Simulation summary

When Be2ZnCdS4 (Pm) (on the lattice of Be2ZnCdSe4) is calculated with r²SCAN (remark: without LO-TO splitting), the top optical phonon is 480 cm⁻¹.
We ran SevenNet-l3i5 (machine-learned potential) on Rh2IrSb (I4/mmm) (remark: doubtful: it relaxed to a cell whose proportions differ from the given one's by over 8%; without LO-TO splitting) and found that its top optical phonon is 151 cm⁻¹.
When monoclinic lithium ruthenium oxide LiRuO3 (#11) is calculated with MACE-MPA-0 (machine-learned potential) (remark: doubtful: it relaxed to a cell whose proportions differ from the given one's by over 8%; without LO-TO splitting), the top optical phonon is 733 cm⁻¹.
We ran GAM on hexagonal copper aluminum sulfide CuAlS2 (#194) (under uniaxial strain of +2.4% in the [11-20] direction) (remark: without LO-TO splitting) and found that its top optical phonon is 458 cm⁻¹. As measured, unstrained CuAlS2 (I-42d) has a highest zone-centre phonon of 446 cm⁻¹ (single crystal, 300 K, Raman scattering).
We ran PET-OMat-S (machine-learned potential) on ScSnN (P-6m2) (remark: without LO-TO splitting) and found that its top optical phonon is 467 cm⁻¹.
When orthorhombic intermetallic Ag3Al (#44) is calculated with r²SCAN (remark: without LO-TO splitting), the top optical phonon is 236 cm⁻¹.
When tetragonal intermetallic WPtAg (#129) is calculated with HSEsol (remark: without LO-TO splitting), the top optical phonon is 229 cm⁻¹.
We ran optPBE-vdW on orthorhombic Hg2Cd2SeTe3 (#42) (remark: without LO-TO splitting) and found that its top optical phonon is 162 cm⁻¹.
We ran LDA on tetragonal Cu2CaGeTe4 (#121) (remark: doubtful: differences from other cells or methods may come from unequal k-meshes, smearings or other settings; without LO-TO splitting) and found that its top optical phonon is 223 cm⁻¹.
We ran PET-OMAD-S (machine-learned potential) on rhombohedral intermetallic BaAuZnIn (#160) (remark: without LO-TO splitting) and found that its top optical phonon is 166 cm⁻¹.
When tetragonal intermetallic Nb5Ni (#123) is calculated with r²SCAN (remark: without LO-TO splitting), the top optical phonon is 228 cm⁻¹.
When monoclinic intermetallic HfTi5Mo2Ga4 (#12) ((001) biaxial strain, ε∥ = +2.4%, ε⊥ = 0) is calculated with PET-OMAD-S (machine-learned potential) (remark: without LO-TO splitting), the top optical phonon is 278 cm⁻¹.
When orthorhombic Ga2Al2As3Sb (#35) (under uniaxial strain of +2% in the [010] direction) is calculated with MACE-MPA-0 (machine-learned potential) (remark: without LO-TO splitting), the top optical phonon is 317 cm⁻¹.
When PtTe5 (P2/m) is calculated with HSEsol (remark: without LO-TO splitting), the top optical phonon is 177 cm⁻¹.
We ran PBEsol on tetragonal scandium hafnium titanium phosphide ScHfTi2P2 (#107) (remark: without LO-TO splitting) and found that its top optical phonon is 369 cm⁻¹.
We ran PBEsol on cubic intermetallic ZrRu2Sn (#225) (remark: without LO-TO splitting) and found that its top optical phonon is 213 cm⁻¹.